First-principles data

Within r2SCAN, Pt₅Ni (space group P4/mmm) (remark: doubtful) is found to have an energy of formation of -0.06 eV per atom.

Within HSE12, Nb₂Ni (space group I4/mcm) is found to have an elastic constant C33 of 356.9 GPa, an elastic constant C44 of 73.08 GPa, a Poisson's ratio (Hill average) of 0.378, a longitudinal speed of sound in a polycrystal of 5.737 km/s, a transverse speed of sound in a polycrystal of 2.545 km/s and an elastic Debye temperature of 343.9 K.

AlGa3GeO8 (space group Cm) was studied in PBEsol, where its volume equals 10.6 Å³ per atom.

SrGa₃Al (space group I4mm) was studied in HISS, where its density of states within about 0.2 eV of the Fermi level equals 0.162 states/eV per atom.

Within r²SCAN+D3(BJ), Li₂RaSiS₄ (space group I4̄2m) is found to have a static permittivity of 8.4.

Within PBEsol, Ag4Zn2Al (space group Cmmm) (remark: doubtful) is found to have a density of states within about 0.2 eV of the Fermi level of 0.329 states/eV per atom.

Within PBEsol, InAl2As2P (space group Pm) is found to have a bulk modulus of 71 GPa.

Within HISS+SOC, ordered Rb₂Te₀.₅Se₀.₅ (space group P4/mmm) is found to have a theoretical band gap of 2.72 eV.

Al5N2P3 (space group R3m) was studied in BEEF-vdW (remark: without LO-TO splitting), where its top optical phonon equals 703 cm⁻¹.

Within r²SCAN+D3(BJ)-ATM, KNaNb₂O₆ (NKN) (space group R3m) is found to have a highest zone-centre vibration of the computed cell of 931.0 cm⁻¹.

Sc₂BiTe (space group C2/m) was studied in HSE06, where its volume equals 26.0 Å³ per atom.

Within HSE06+D3(BJ), 2H-niobium(IV) sulfide (shear strain of +6.75% between the [11̄00] and [0001] directions) (remark: without LO-TO splitting) is found to have a top optical phonon of 444 cm⁻¹. Measurements on unstrained NbS2 (3-layer polytype, R3m) find a highest zone-centre phonon of 450 cm⁻¹ (Raman spectroscopy).

Within r2SCAN, NaO₃ (sodium ozonide) (space group P2₁) is found to have a lattice constant a of 4.348 Å, a lattice constant b of 4.096 Å, a lattice constant c of 6.124 Å, a density of 2.270 g/cm³, a mean distance to the nearest neighbour of 1.598 Å and a β of the conventional cell of 107.8 °.

Within PBEsol, CaZnO₂ (space group Pnma) is found to have a bulk modulus of 113 GPa.

ScCu₂GaO₄ (space group P3̄m1) was studied in HSE06, where its theoretical band gap equals 2.51 eV.

BaSrFe₂S₆ (space group Fm3̄m) was studied in PBEsol, where its lowest optical phonon at the zone centre (negative if imaginary) equals -96.18 cm⁻¹.